DFT results

Within r2SCAN+rVV10, r-BS is found to have a rms displacement along one axis at 298 K (B) of 0.076 Å and a rms displacement along one axis at 298 K (S) of 0.071 Å.
Within r2SCAN+U, iron aluminum oxide (FeAl2O4) (I41/amd) is found to have a mean on site force constant (Fe) of 189 N/m, a mean on site force constant (Al) of 317 N/m and a mean on site force constant (O) of 267 N/m.
Within r²SCAN, copper iron tin sulfide (Cu2FeSnS4) (I-42m) is found to have a vibrational free energy (50 K) of 36 meV/atom, a vibrational free energy (100 K) of 33 meV/atom, a vibrational free energy (200 K) of 15 meV/atom, a vibrational free energy (298 K) of -13 meV/atom, a vibrational free energy (600 K) of -140 meV/atom and a vibrational free energy (1000 K) of -367 meV/atom.
scandium osmium chloride (Sc4OsCl4) (C2/c) was studied in r2SCAN with spin–orbit coupling (remark: The undoped crystal's own electrons and holes change the coefficient by 10 μV/K or more up to 10¹⁸ per cm³ at 600 K and up to 10²⁰ at 900 K, and the second set's often at heavier doping and lower temperature too. Those values hang on the gap, and on giving electrons and holes the same relaxation time. r2SCAN usually makes a gap too narrow. HSE06 gives these bands a gap of 1.30 eV), where its undoped conductivity over relaxation time (600 K) equals 0.0084 ×10¹⁸ per Ω m s and its undoped conductivity over relaxation time (900 K) equals 0.13 ×10¹⁸ per Ω m s.
Within HSE06 with spin–orbit coupling, negative charge carriers (e⁻) in silver cadmium tin telluride (Ag2CdSnTe4) (I-42m) is found to have a Seebeck coefficient at 900 K (doping 1e+18 per cm³) of -214 μV/K, a Seebeck coefficient at 900 K (doping 1e+19 per cm³) of -246 μV/K and a Seebeck coefficient at 900 K (doping 1e+20 per cm³) of -146 μV/K.
Within r²SCAN, 21R-SiC is found to have an electronic permittivity of 6.60, an ionic permittivity of 3.31, a refractive index of 2.57, a birefringence of 0.033, a reflectance below the gap of 0.193 and an electronic polarisability of 3.21 Å³ per formula unit. Measurements on SiC (21-layer polytype, R3m) find a size of the birefringence of 0.0382 (doped, at 584 nm, interference fringes in a prism). Measurements on SiC (3C, F-43m) find an electronic permittivity of 6.5. Measurements on SiC (moissanite, P63mc) find a refractive index of 2.69 (single crystal).
MgGa2TeO6 (C2/c) was studied in r²SCAN, where its electron Frohlich coupling equals 2.76, its electron polaron binding equals 194 meV and its mean longitudinal polar phonon equals 68 meV.
rippite (KNbSi2O7) was studied in r²SCAN (remark: signs depend on the cell's orientation), where its Pockels coefficient (r33) equals -10.9 pm/V, its Pockels coefficient (r51) equals -3.25 pm/V and its Pockels coefficient (r13) equals -2.02 pm/V.